crystal & space group & theory & remark & result & experiment \\
\hline
BaFe₂Se₃ & Pnma & vdW-DF2 & - & lattice constant a 12.540 Å; lattice constant b 5.508 Å; lattice constant c 9.629 Å & a = 11.94, b = 5.444, c = 9.174 Å (orthorhombic, double chains of edge-sharing FeSe4 tetrahedra, Pnma setting, powder XRD, on the paper's own axes) \\
C15 HfZn₂ & Fd3̄m & DFT (r2SCAN) & - & lattice constant a 7.282 Å & a = 7.32 Å (diffraction) \\
Zn2P2S6 & C2/m & revTPSS & - & lattice constant a 5.957 Å; lattice constant b 10.318 Å; lattice constant c 8.455 Å; cell angle β 104.14 degrees & a = 5.98, b = 10.347, c = 6.806 Å (295 K, powder XRD, on the paper's own axes) \\
Pd₂Ga & Pnma & PBE0 & - & lattice constant a 5.585 Å; lattice constant b 4.045 Å; lattice constant c 7.787 Å & a = 5.483, b = 4.056, c = 7.786 Å (295 K, diffraction, on the paper's own axes) \\
downeyite (SeO₂) & - & DFT (PBE) & - & lattice constant a 8.785 Å; lattice constant c 5.208 Å & a = 8.353, c = 5.051 Å (tetragonal) \\
RhPb & P6/mmm & DFT (r2SCAN) & - & lattice constant a 5.714 Å; lattice constant c 4.474 Å & a = 5.678, c = 4.428 Å (CoSn type, X-ray diffraction) \\
BaEr₂ZnO₅ & Pnma & HSE06+D3 & - & lattice constant a 12.104 Å; lattice constant b 5.608 Å; lattice constant c 6.933 Å & a = 7.045, b = 12.298, c = 5.694 Å (orthorhombic green phase (BaY2CuO5 type), (Pbnm setting, x-ray powder Rietveld refinement, on the paper's own axes) \\
claudetite I (As₂O₃) & - & B3LYP & it relaxed far from the starting structure & lattice constant a 4.726 Å; lattice constant b 19.289 Å; lattice constant c 7.213 Å; cell angle β 127.42 degrees & a = 4.546, b = 13.001 Å (X-ray diffraction, on the paper's own axes) \\
Cd4As2Br3 & Pa-3 & LAK & - & lattice constant a 12.992 Å & a = 12.625 Å (150 K, diffraction) \\
SbAs & R3m & DFT (PBEsol) & - & lattice constant a 4.056 Å; lattice constant c 10.547 Å & a = 4.066, c = 10.889 Å (single crystal, 295 K, single-crystal X-ray diffraction) \\
layered LiCoO2 & R-3m & revPBE+D3 & - & lattice constant a 2.823 Å; lattice constant c 13.741 Å & a = 2.816, c = 14.08 Å (HT-LCO, layered) \\
Cr₅B₃ & I4/mcm & PBE+D3 & - & lattice constant a 5.388 Å; lattice constant c 9.859 Å & a = 5.46 Å (Cr5B3 type) \\